Calculated properties

Crystal, Space group, System, Functional, Remark, Result, experiment
Be5Se2Te3, I-4m2, under an applied pressure of 3 GPa, r2SCAN, -, lattice constant a 3.823 Å; lattice constant c 26.84 Å; density 4.960 g/cm³; mean distance to the nearest neighbour 2.323 Å; shortest distance from Be to its first shell of neighbours 2.261 Å; longest distance from Be to its first shell of neighbours 2.392 Å, -
PtPd2RuGe2, P-4m2, -, r2SCAN, -, lattice constant a 3.891 Å; lattice constant c 6.256 Å; density 11.47 g/cm³; mean distance to the nearest neighbour 2.416 Å; mean distance from Pt to its 8 nearest neighbours 2.611 Å, -
Ti2WTaC4, R3m, -, r2SCAN, -, lattice constant a 3.090 Å; lattice constant c 30.29 Å; density 10.11 g/cm³; mean distance to the nearest neighbour 2.178 Å, -
CuGeAsSe, R3m, -, r2SCAN, -, lattice constant a 3.949 Å; lattice constant c 19.32 Å; density 5.538 g/cm³; mean distance to the nearest neighbour 2.366 Å, -
Cd3STe2, Imm2, -1% equibiaxial strain in (001), HSE06, -, lattice constant a 4.433 Å; lattice constant b 13.33 Å; lattice constant c 6.398 Å; density 5.485 g/cm³; mean distance to the nearest neighbour 2.646 Å; shortest distance from Te to its first shell of neighbours 2.814 Å, -
RuLa2LiO6, C2/m, -, HSE06, not the ground state, lattice constant a 9.630 Å; lattice constant b 5.483 Å; lattice constant c 5.593 Å; density 6.635 g/cm³; mean distance to the nearest neighbour 2.031 Å; β of the conventional cell 125.2 °, -
SrCaO2, I41/amd, -, r2SCAN, -, lattice constant a 5.011 Å; lattice constant c 9.952 Å; density 4.244 g/cm³; mean distance to the nearest neighbour 2.420 Å, -
delafossite AlAgO2, R-3m, -, r2SCAN, -, lattice constant a 2.880 Å; lattice constant c 18.39 Å; density 6.293 g/cm³; mean distance to the nearest neighbour 1.966 Å; mean distance from Al to its 6 nearest neighbours 1.917 Å, "a = 2.887, c = 18.316 Å (3-layer polytype, powder XRD)"
YRu2Si2, Fmmm, -, r2SCAN, -, lattice constant a 5.890 Å; lattice constant b 5.891 Å; lattice constant c 9.534 Å; density 6.972 g/cm³; mean distance to the nearest neighbour 2.523 Å; mean distance from Ru to its 4 nearest neighbours 2.363 Å, -
Ag2MgSiS4, I-42m, under an applied pressure of 2 GPa, r2SCAN, -, lattice constant a 5.414 Å; lattice constant c 11.50 Å; density 3.906 g/cm³; mean distance to the nearest neighbour 2.265 Å; shortest distance from S to its first shell of neighbours 2.127 Å; longest distance from S to its first shell of neighbours 2.127 Å, -
hexagonal LiO, P6_3/mmc, +1.6% equibiaxial strain in (0001), r2SCAN, -, lattice constant a 3.155 Å; lattice constant c 7.565 Å; density 2.337 g/cm³; mean distance to the nearest neighbour 1.798 Å; shortest distance from O to its first shell of neighbours 1.538 Å; longest distance from O to its first shell of neighbours 1.538 Å, "unstrained LiO (hexagonal, P63/mmc): density 2.31 g/cm³ (298 K); unstrained LiO (P63/mmc): a = 3.164, c = 7.724 Å (diffraction)"
YRbK2I6, R3, -, PBEsol, -, lattice constant a 8.610 Å; lattice constant c 22.22 Å; density 3.540 g/cm³; mean distance to the nearest neighbour 3.156 Å, -